compound  space group  case  lab value  functional  remark  result
K1 Mg1 P1  P4/nmm, tetragonal  -  -  GGA-PBEsol  -  average volume per atom 25 A^3/atom
Al1 N3 Sc2  P-3m1, trigonal  +3% (10-10) biaxial strain  -  GGA-PBEsol  without LO-TO splitting  highest-frequency Γ mode without LO–TO splitting 671 cm-1
ordered ZnS<sub>0.5</sub>Te<sub>0.5</sub>  P3m1, trigonal  -  -  GGA-PBEsol  doubtful: the gap is so narrow that the bands may be inverted  effective mass of electrons 0.12 m_0
rutile SnO2  P42/mnm  at 12 GPa  SnO2 (P42/mnm) at ambient pressure: volume = 11.91 Å³/atom (diffraction)  LAK  -  average volume per atom 12 A^3/atom
rutile iridium(IV) oxide  -  at p = 6 GPa  -  GGA-PBEsol  -  K<sub>0</sub> 330 GPa
PdBe  Pm-3m  on the lattice of PdCu  -  GGA-PBEsol  -  K<sub>0</sub> 79 GPa
Al5 Ru1 Ta2  P4/mmm, tetragonal  -  -  GGA-PBEsol  -  DOS near E<sub>F</sub> (about ±0.2 eV) 0.529 states/eV per atom; G<sub>Hill</sub> 79.38 GPa; isotropic Young's modulus in the Voigt–Reuss–Hill (VRH) scheme 203.5 GPa; c<sub>11</sub> 228.6 GPa; c<sub>12</sub> 150.2 GPa; c<sub>13</sub> 100.1 GPa
Ag1 Al2 Ti1  I-4m2, tetragonal  -  -  r²SCAN  -  mean ρ<sub>0</sub> × λ over crystal directions 9.585 10⁻¹⁶ Ω m²; ab-plane ρ × λ 11.48 10⁻¹⁶ Ω m²; product of resistivity and electron mean free path along the c direction 7.203 10⁻¹⁶ Ω m²; ν<sub>VRH</sub> 0.291; longitudinal wave velocity of the polycrystalline aggregate 5.893 km s⁻¹; transverse wave speed c<sub>T</sub> in a polycrystalline solid 3.199 km s⁻¹
NaN3  R-3m  +3% uniaxial strain along [11-20]  -  r²SCAN  doubtful: the cells may differ in a second way, such as a distortion that only some of them made, so their differences needn't come from the stated change  calculated E<sub>g</sub> 4.6 eV
cubic gallium monoarsenide  -  -1.5% uniaxial strain parallel to [110]  unstrained GaAs (F-43m): volume = 22.59 Å³/atom (diffraction)  PET-OMat-S (machine-learned potential)  -  average volume per atom 24 A^3/atom
In2AlNP2  Imm2  -  -  GGA-PBEsol  -  average volume per atom 20 A^3/atom
L12 Zr<sub>3</sub>Al  -  -  -  LDA (VWN)  -  DOS near E<sub>F</sub> (about ±0.2 eV) 0.724 states/eV per atom; mean carrier speed at the Fermi energy 3.437 10⁵ m/s
Ba1 In4  I4/mmm, tetragonal  -  -  GGA-PBEsol  -  DOS near E<sub>F</sub> (about ±0.2 eV) 0.260 states/eV per atom; orientationally averaged unscreened plasma frequency 3.681 eV; free-carrier plasma energy in the ab plane 4.103 eV; ħω_p,c 2.642 eV; mean ρ<sub>0</sub> × λ over crystal directions 33.03 10⁻¹⁶ Ω m²; ab-plane ρ × λ 27.81 10⁻¹⁶ Ω m²
C1 N1 Nb1 Ti1  P3m1, trigonal  -  -  GGA-PBEsol  -  K<sub>0</sub> 278 GPa
Mo2 Ta1  P-3m1, trigonal  -  -  r²SCAN  -  average volume per atom 16 A^3/atom
rock-salt magnesium selenide  Fm-3m, cubic  -  -  MACE-MPA-0 (machine-learned potential)  -  average volume per atom 21 A^3/atom
Al4 Cu1 Pt1  I422, tetragonal  -  -  RPBE  doubtful: it includes the strain energy of another functional's geometry  ΔH<sub>f</sub> -0.4 eV/atom
CaMg2As2  P-3m1  +1.5% biaxial strain in the (0001) plane  -  GGA-PBEsol  without LO-TO splitting  highest-frequency Γ mode without LO–TO splitting 270 cm-1
C1 N1 Zr2  P-3m1, trigonal  -  -  GGA-PBEsol  -  ΔH<sub>f</sub> -1.3 eV/atom
antifluorite dirubidium sulfide  -  +0.8% (001) biaxial strain  -  GGA-PBEsol  -  K<sub>0</sub> 17 GPa
wurtzite ZnO  P63mc  +3.6% biaxial strain in the (0001) plane  -  PET-MAD-S 1.6 (machine-learned potential)  -  strain-induced change in total energy 20.04 meV per atom; average in-plane stress (tensile positive) 7.228 GPa
wurtzite beryllium selenide  P6<sub>3</sub>mc, hexagonal  -  -  r²SCAN  -  effective mass of electrons 0.39 m_0
Al1 Ta1 Ti1 W1  F-43m, cubic  -  -  GGA-PBEsol  -  K<sub>0</sub> 189 GPa
Al1 Ga2 Sb3  I-4m2, tetragonal  -  -  PET-OMAD-S (machine-learned potential)  -  average lattice thermal conductivity at 300 K 27.94 W m-1 K-1; lattice thermal conductivity perpendicular to the c axis at 300 K 29.85 W m-1 K-1; mean phonon thermal conductivity κ<sub>ph</sub> at 300 K, excluding phonon-isotope scattering 28.47 W m-1 K-1